Ca3 Ga4 O10 Pb1 (P1)
functional: r2SCAN
volume: 12 Å³/atom

Cu2 Hf1 Y3 (P4/mmm)
functional: PBEsol
energy of formation: -0.1 eV/atom

Al1 Ga1 Te3 (Cc), +1% (100) biaxial strain
functional: HSE06
lowest optical phonon at the zone centre (negative if imaginary): 36.72 cm⁻¹

Ga1 Zn1 Zr6 (P-6m2)
functional: PBEsol
lowest optical phonon at the zone centre (negative if imaginary): 72.79 cm⁻¹

Ca1 Pb2 S3 Sr1 Te1 (Pm), with the lattice vectors of SrCaSn₂TeS₃
functional: r2SCAN
lowest optical phonon at the zone centre (negative if imaginary): 33.72 cm⁻¹
mean electronic relative permittivity: 7.002
long-wavelength refractive index (mean over directions): 2.646

Ga2Al3 (R-3m)
functional: r2SCAN
phonon-limited resistivity at 300 K: 5 μΩ cm

Ge1 P1 (R-3m), with the lattice vectors of SiP
functional: LAK
remark: doubtful: so small a gap may close between the k-points
theoretical band gap: 0.1 eV
experimental value: unstrained Ge1 P1 (C2/m): band gap 0.9 eV

Ta1 Te1 (P-6m2)
functional: HSE06
volume: 21 Å³/atom

NbAl (P4/nmm)
functional: r2SCAN
volume: 17 Å³/atom

MnMo3Co4 (I4/mmm)
functional: r2SCAN
volume: 12 Å³/atom

OsGa (Pm-3m)
functional: WC
volume: 14 Å³/atom

Hg3 I3 P1 (Pm)
functional: PET-OMAD-S (machine-learned potential)
shear modulus (Hill average): 5.82 GPa
Young's modulus (Hill average): 15.65 GPa
Poisson's ratio (Hill average): 0.344
longitudinal speed of sound in a polycrystal: 1.897 km/s
transverse speed of sound in a polycrystal: 0.925 km/s
elastic Debye temperature: 94.28 K

Li3BN2 (P42/mnm)
functional: HSE06
volume: 9 Å³/atom
experimental value: volume 9.45 Å³/atom (diffraction)

Ge1 O4 Pb1 Sr2 (Pmm2)
functional: MACE-MPA-0 (machine-learned potential)
remark: doubtful: it relaxed to a cell whose proportions differ from the given one's by over 8%
transverse speed of sound in a polycrystal: 1.547 km/s
elastic Debye temperature: 182.4 K

anti-NiAs-type NbN
functional: r2SCAN
density of states within about 0.2 eV of the Fermi level: 0.180 states/eV per atom
mean Fermi velocity: 4.548 10⁵ m/s
shear modulus (Hill average): 212.8 GPa
Young's modulus (Hill average): 526.7 GPa
elastic constant C11: 618.5 GPa
elastic constant C12: 224.5 GPa
experimental value: NbN (hexagonal epsilon-NbN, P63/mmc): shear modulus 200.5 GPa (ceramic, 300 K, ultrasonic interferometry); NbN (ε, hexagonal, P63/mmc): Young's modulus 480 GPa

In2GaTe2Se (P-3m1), +3% biaxial strain in the (11-20) plane
functional: HSE06
volume: 28 Å³/atom

Pb2 Se1 Sn2 Te3 (R3m), +0.5% (0001) biaxial strain
functional: MACE-MPA-0 (machine-learned potential)
lowest optical phonon at the zone centre (negative if imaginary): 22.91 cm⁻¹

HgZn4SeTe4 (R3m)
functional: PET-OMAD-S+D3(BJ) (machine-learned potential)
volume: 27 Å³/atom

Ag1 Al2 Au2 Mg1 (P-3m1)
functional: AM05
density of states within about 0.2 eV of the Fermi level: 0.230 states/eV per atom

Cd3MgSeTe3 (Pmm2)
functional: PBEsol
transverse speed of sound in a polycrystal: 1.606 km/s
elastic Debye temperature: 168.8 K

A15 V₃Au
functional: r2SCAN
lattice constant a: 4.840 Å
density: 10.24 g/cm³
mean distance to the nearest neighbour: 2.491 Å
mean distance from V to its 14 nearest neighbours: 2.812 Å
experimental value: a = 4.876 Å (A15)

ordered VW₀.₅Mo₀.₅ (Fm-3m)
functional: r2SCAN
remark: without LO-TO splitting
top optical phonon: 293 cm-1

BaPbSnO4 (Cmcm)
functional: SevenNet-0 (machine-learned potential)
remark: without LO-TO splitting
top optical phonon: 691 cm-1

In1 Mg2 Pd1 (P4/mmm)
functional: PET-OMat-S (machine-learned potential)
remark: without LO-TO splitting
top optical phonon: 281 cm-1